Calculated properties

[DFT (PBEsol)] TaRh3 (R-3m): mean atomic volume = 14.2 Å^3/atom [experiment: TaRh3 (Pm-3m): volume = 14.38 Å³/atom (diffraction)]